With SCAN, we obtain for delta-niobium mononitride an atomic volume of 10.6 Å3/atom. Experiment gives it a volume of 10.52 Å³/atom (diffraction).

Calculations on ordered Hf0.25Zr0.25Ti0.5Se2 in P3m1 (+2% isotropic strain within the (0001) plane) with r2SCAN+D3(BJ) yield an atomic volume of 24.3 Å3/atom.

With MEAM (force field), we obtain for rock-salt TiN in Fm-3m (remark: without LO-TO splitting) a highest optical phonon frequency at Γ of 545 cm-1.

With HSE06@PBE, we obtain for K6TaNbO16 in C2 (-1% biaxial strain in the (001) plane) a calculated energy band gap of 5.21 eV.

Calculations on rock-salt lithium chloride in Fm-3m with GGA-PBEsol yield an isotropic shear modulus μ (Hill approximation) of 23.74 GPa, a Young's modulus (Voigt–Reuss–Hill average) of 58.14 GPa, a C11 of 63.59 GPa, a C12 of 20.96 GPa and a C44 of 25.51 GPa. As measured, it has a shear modulus of 19.26 GPa (rock salt, 295 K, Hill average of measured single-crystal constants, ultrasonic pulse), a Young's modulus of 47.97 GPa (NaCl structure, polycrystal, 298 K, Voigt-Reuss-Hill average of single-crystal constants, from single-crystal elastic constants), a C11 of 49.4 GPa (rock-salt, single crystal, 298 K), a C12 of 23.1 GPa (single crystal, 300 K) and a C44 of 24.6 GPa (single crystal, 300 K).

Calculations on w-boron nitride with HSE06+D3(BJ) yield a calculated energy band gap of 6.53 eV. As measured, BN (phase not stated) has a band gap of 5.9 eV (298 K).

With GGA-PBEsol, we obtain for TaSiC2 in P6_3mc a theoretical density of 7.952 g/cm3, an average distance from each atom to its closest neighbor of 1.956 Å, a unit-cell parameter a of 3.202 Å, a c of 10.96 Å and a mean bond length between the Ta site and its 4 nearest neighbours of 2.070 Å.

With GGA-PBE, we obtain for Sr2RuPbO6 in I4/m a density of states N(E) averaged over approximately EF ± 0.2 eV of 0.260 states/eV per atom, a spin polarisation near the Fermi level of -75.81 % and a largest local spin magnetic moment μ_spin of 1.205 μB.

Calculations on Al4ZrC4 in P-3m1 (-2% [1-100] uniaxial strain) with SevenNet-0 (machine-learned potential) yield an atomic volume of 11.9 Å3/atom.

With PW91, we obtain for ScIn3O6 in Cm an atomic volume of 13.5 Å3/atom.

Calculations on AgIn in C2/m (-1.5% biaxial strain in the (001) plane) with DFT-LDA yield a lowest ω_opt(Γ) (< 0 if imaginary) of 68.10 cm-1.

With HSE06@PBE, we obtain for Ga3P2N in Cc a calculated energy band gap of 1.72 eV.